DFT (r2SCAN) gives SrCaFeN2 in C2/m (-2.25% uniaxial strain along [100]) an electron effective mass of 1.10 m_0.
DFT (LDA) gives intermetallic PtCo3 in #44 a magnetic moment of 1.31 μB per atom.
hybrid DFT (HSE06) predicts that Mg2La2Sb2P in #139 has a C33 of 117.2 GPa, a C44 of 26.92 GPa, a ν (Hill average) of 0.231, an isotropic aggregate V_P of 4.578 km s⁻¹, a transverse acoustic velocity v_T in polycrystalline form of 2.706 km s⁻¹ and a Debye temperature from elastic wave velocities of 294.9 K.
mBEEF gives titanium gallium carbide (Ti8GaC4) in #87 (remark: doubtful: it includes the strain energy of another functional's geometry) a ΔH_f of -0.74 eV per atom.
PET-OMAD-S (machine-learned potential) predicts that In5GaP4Sb2 in #6 has a ΔH_f of -0.15 eV per atom.
DFT (r2SCAN) predicts that titanium hafnium vanadium oxide (TiHf2VO8) in #21 (remark: doubtful) has a N(E) within ~0.4 eV of E_F of 0.121 states/eV per atom.
DFT (r2SCAN) predicts that Co3P2O8 in #2 has a bulk modulus B_0 of 92 GPa. In experiments on Co3P2O8 (farringtonite-type monoclinic, P21/c), the bulk modulus is 75 GPa (300 K, high-pressure powder XRD).
DFT-PBEsol predicts that lithium lanthanum yttrium sulfide (Li2LaYS4) in #119 has a G_H of 27.99 GPa, a Young's modulus (Voigt–Reuss–Hill average) of 71.38 GPa, a C11 of 138.0 GPa, a C12 of 41.60 GPa and a C13 of 28.56 GPa.
DFT-PBEsol gives intermetallic CdLaAu2Zn2 in #164 (uniaxial strain ε = +0.75% along [11-20]) a volume of 20.1 Å³ per atom.
rev-vdW-DF2 predicts that Ge2MnTe4 in #166 has a magnetic moment of 0.43 μB per atom.
DFT (r2SCAN) predicts that WCo4Ti5 in P4/mmm has an a-axis lattice constant of 3.031 Å.
hybrid DFT (HSE06) predicts that CuGaSi2O6 in #146 ((0001) in-plane biaxial strain of +2%, no out-of-plane cell relaxation) has an average nearest-neighbor distance ⟨d_NN⟩ of 1.827 Å, a shortest center-to-vertex distance in the Ga coordination polyhedron of 1.952 Å and a longest Ga bond length in the first coordination shell of 2.182 Å.
PET-OMAD-S (machine-learned potential) predicts that lithium sodium aluminum selenide (LiNaAl2Se4) in #25 has a volume of 24.6 Å³ per atom.
DFT (r2SCAN) predicts that CsRbCdNiF6 in F-43m (spins alternating (001) planes) has a volume of 15.6 Å³ per atom.
DFT-PBEsol gives potassium vanadium selenide (KVSe2) in #194 a C33 of 139.5 GPa, a C44 of 39.16 GPa, a ν (Hill average) of 0.229, an isotropic aggregate V_P of 4.825 km s⁻¹, a transverse acoustic velocity v_T in polycrystalline form of 2.860 km s⁻¹ and a Debye temperature from elastic wave velocities of 343.3 K.
DFT (r2SCAN) predicts that intermetallic Hg2Pt2Ga in #15 has a ΔH_f of -0.23 eV per atom.
DFT (LDA) predicts that intermetallic Co4Pt5In in #123 has a C13 of 198.0 GPa, a C33 of 324.1 GPa, a C44 of 94.63 GPa, a maximum spin magnetic moment on a single atom of 1.796 μ_B, a m_L (most magnetic element) of 0.082 μ_B and a ν (Hill average) of 0.331.
DFT (r2SCAN) gives K2HfPoO6 in #225 a computed min. direct gap of 1.071 eV.
DFT-PBEsol predicts that HgSiSe in #156 (pressurized to 1 GPa) has a N(E) within ~0.2 eV of E_F of 0.299 states/eV per atom and a mean Fermi velocity ⟨v_F⟩ of 8.322 10⁵ m/s.
DFT (LDA) predicts that C6H21BN3P in #9 (remark: doubtful: it includes the strain energy of another functional's geometry) has a ΔH_f of -0.25 eV per atom.
r2SCAN+SOC predicts that Ta2WGe2 in P4/mbm has a volume of 16.0 Å³ per atom.
HSE06+D3(BJ) gives C2H6N10O2 in #2 a computed band gap of 4.71 eV.
PET-MAD-S 1.6 (machine-learned potential) gives AgAu2AsTe4 in #121 a bulk modulus B_0 of 49 GPa.
r2SCAN+D3(BJ) gives C10H6O6 in C2/c (at 1.5 GPa) (remark: doubtful) a harmonic mean of the directional hole effective masses of 2.320 m_0.
DFT-PBEsol predicts that intermetallic NbMnFe in #74 has a ΔH_f of -0.20 eV per atom.
WC gives B19 WIr in Pmma a N(E) within ~0.2 eV of E_F of 0.608 states/eV per atom and a mean Fermi velocity ⟨v_F⟩ of 5.912 10⁵ m/s.
r2SCAN+D3(BJ) predicts that C12H8Br2AuN4 in P-1 has a volume of 12.5 Å³ per atom.
DFT-PBEsol gives Y6As5S in C2/m (+3% biaxial strain in the (001) plane) a volume of 24.0 Å³ per atom.
DFT (LDA) predicts that Ga2Al2NP3 in #8 (remark: doubtful: the gap is so narrow that the bands may be inverted) has an electron effective mass of 0.32 m_0.
DFT (r2SCAN) predicts that titanium zirconium nitride (TiZrN2) in #12 (uniaxial strain ε = +0.8% along [010]) has a computed band gap of 0.00 eV.
BLYP gives intermetallic TiNb3W3Al in #146 a N(E) within ~0.2 eV of E_F of 0.670 states/eV per atom.
DD-PBE0 gives Ge20H46N2O2Zn2 in #2 a computed min. direct gap of 4.903 eV.